First-principles data

compound & space group & case & theory & remark & bulk modulus [GPa] & lab value \\
\hline
MgScNO & Pbcm & - & DFT-PBEsol & - & 147 & - \\
CuAl2O4 & P-42m & - & DFT-PBEsol & - & 115 & - \\
GaMo6Sn & No. 123 & - & PET-MAD-S 1.6 (machine-learned potential) & - & 198 & - \\
Al2IrMn2PtRh2 & No. 115 & - & SevenNet-0 (machine-learned potential) & - & 207 & - \\
Al12Nb2Ta & No. 8 & - & PET-OMat-S (machine-learned potential) & - & 99 & - \\
MgOSr3 & No. 221 & - & vdW-DF2 & - & 32 & - \\
Al2Co2Ni & No. 160 & - & PET-OMat-S (machine-learned potential) & - & 158 & - \\
I4KLa & No. 123 & - & PET-MAD-S 1.6 (machine-learned potential) & - & 19 & - \\
NbRh2 & I4/mmm & - & DFT-HSE06 & - & 243 & - \\
Fe6IrPtTi8 & No. 139 & - & DFT-r2SCAN & - & 209 & - \\
SiBr3 & R-3 & - & rev-vdW-DF2 & - & 9 & - \\
Bi2InZn2 & No. 139 & - & DFT-PBEsol & - & 40 & - \\
Pd5Ni4 & C2/m & - & PET-OMat-S (machine-learned potential) & - & 174 & - \\
ordered AlP0.2As0.8 & No. 44 & - & MACE-MPA-0 (machine-learned potential) & - & 87 & - \\
AgBa2GaO4 & No. 123 & constrained to the Ba2ScAgO4 lattice & DFT-HSE06 & - & 62 & - \\
CeRhCoSnSi & Imm2 & - & SevenNet-0 (machine-learned potential) & - & 92 & - \\
CrN5Nb2Ta2 & No. 187 & - & PET-OMat-S (machine-learned potential) & - & 298 & - \\
AlCaLaSn & No. 38 & constrained to the CaLaGaSn lattice & DFT-HSE06 & - & 54 & - \\
Mg3TaO4 & Cmmm & on the lattice of Mg3VO4 & DFT-r2SCAN & - & 219 & - \\
ordered HgS0.5Se0.5 & No. 141 & - & MACE-MPA-0 (machine-learned potential) & - & 60 & - \\
NbW6Al & P4/mmm & - & MACE-MPA-0 (machine-learned potential) & - & 299 & - \\
Zr6SiAs2 & P-62m & - & DFT-PBEsol & - & 138 & - \\
O2Sc3Sn & No. 194 & - & SevenNet-l3i5 (machine-learned potential) & - & 120 & - \\
Ni5Pt & No. 189 & - & EAM (force field) & - & 192 & - \\
O3PbRu & No. 11 & - & DFT-HSE06 & - & 73 & O3PbRu (orthorhombic perovskite Pbnm, Pnma): bulk modulus = 189.8 GPa (powder, 300 K, synchrotron XRD in diamond anvil cell) \\
FeLuNO & No. 123 & - & DFT-HSE06 & - & 173 & - \\
Ba2MnO2SSeZn & No. 156 & - & MACE-MPA-0 (machine-learned potential) & - & 51 & - \\
Ge2PbS3 & No. 11 & - & PET-OMat-S (machine-learned potential) & doubtful: it relaxed to a cell whose proportions differ from the given one's by over 8% & 11 & - \\
Ta2NbGa2 & P4/mbm & - & DFT-HSE06 & - & 196 & - \\
Cs4IrS4 & C2/m & - & HISS & not the ground state & 17 & - \\
Ni5Ag3 & Pmm2 & - & EAM (force field) & - & 119 & - \\
BiCsTe2 & No. 160 & - & DFT-r2SCAN & - & 26 & - \\